Computed values

At the LDA level, indium gallium zinc oxide (InGaZnO4) (R3m, rhombohedral) shows a lattice constant a of 3.286 Å, a lattice constant c of 25.54 Å, a density of 6.549 g/cm³ and a mean distance to the nearest neighbour of 1.965 Å. In the lab, InGaZnO4 (R-3m) shows a density of 6.1 g/cm³ (single crystal, epitaxial film, X-ray reflectivity).

According to r2SCAN, Bi5Ga6Sb (Cm, monoclinic) has a theoretical band gap of 0.00 eV.

At the HSE06@PBE level, potassium lithium aluminum fluoride (K4LiAlF8) (C2/m, monoclinic) shows a theoretical smallest direct gap of 7.883 eV.

At the PBEsol level, cubic perovskite O3SrV (-0.5% (111) biaxial strain) shows a volume of 11.0 Å³ per atom. In experiments on unstrained O3SrV (Pm-3m), the volume is 11.35 Å³/atom (diffraction).

At the WC level, tantalum tungsten molybdenum carbide (Ta2W3MoC6) (Cm, monoclinic) (remark: doubtful: it includes the strain energy of another functional's geometry) shows an energy of formation of -0.27 eV per atom.

According to PBE, a nanosheet of hafnium zirconium sulfide (HfZrS4) has an ionization potential of 6.35 eV.

At the r2SCAN level, tin germanide (SnGe) (P63/mmc, hexagonal) (remark: doubtful: it includes the strain energy of another functional's geometry) shows an energy relative to the zinc blende structure of 279.4 meV/atom.

According to PET-OMAD-S (machine-learned potential), chalcopyrite GeSb2Zn (I-42d, tetragonal) has a bulk modulus of 49 GPa.